plumbous fluoride (space group R$\bar{3}$m), substitutional S impurity at the F site (SF), -3% biaxial strain in the (111) plane, 1/16 doping by PBEsol → a 4.041 Å, cell parameter along the c axis 11.04 Å, average bond length at the dopant site (10 nearest neighbors) 2.929 Å, ΔV$_{atom}$/V$_{atom}$ 4.355 %
KSn2AsBr2(11-20) surface (space group P-6m2, No. 187), thickness t = 8.3 Å by MACE-MPA-0 (machine-learned potential) → surface energy γ 0.2 J/m²
WC-type tantalum(IV) carbide by PET-MAD-S 1.6 (machine-learned potential) → volume per atom 12 Å³/atom [expt.: TaC (Fm-3m): volume = 11.04 Å³/atom (diffraction)]
BaCa$_2$PbO (space group P4/mmm) by PBE → a 5.026 Å, cell parameter along the c axis 5.378 Å
Ga3AlO6 (space group Cm), N substituting for O (site 3 of 6), 4.17% N by PBEsol → a 12.21 Å, unit-cell parameter b 3.007 Å, cell parameter along the c axis 5.777 Å, average bond length at the dopant site (4 nearest neighbors) 1.999 Å, ΔV$_{atom}$/V$_{atom}$ 0.492 %
MoTe$_4$Br (space group P$\bar{1}$), substitutional Cl impurity at the Te site (ClTe) (site 3 of 4), on 1 of 16 sublattice sites by r2SCAN+rVV10 (remark: doubtful) → net magnetic moment of the simulation cell (spin only) 1 μ_B
BN (space group P-6m2), Si substituting for N (site 1 of 2), 1 in 24 by optB88-vdW (remark: doubtful: it includes the strain energy of another functional's geometry) → energy of substitution 8.4 eV
TiNbO4 (space group Cmmm), (010) surface, 13.5 Å film by PBE+U (remark: doubtful: it includes the strain energy of another functional's geometry) → surface energy γ 0.6 J/m²
rock-salt aluminium arsenide (space group Fm$\bar{3}$m), (110) facet, 13.0 Å thin film by WC → density of states at the Fermi level 0.271 states/eV per atom
Ca$_3$Zn$_6$As$_3$Bi$_2$P (space group P31m) by PW91 → density of states within about 0.4 eV of the Fermi energy 0.046 states/eV per atom
CdI2-type platinum(IV) selenide by PBE+D3(BJ) → volume per atom 20 Å³/atom [expt.: volume = 20.18 Å³/atom (diffraction)]
Bi$_3$V$_3$N$_8$ (space group Pm), neutral native vanadium interstitial, 28-site supercell, all Δμ = 0 relative to the elemental phases by LDA (remark: doubtful: it includes the strain energy of another functional's geometry) → formation energy E$_f$ -3.0 eV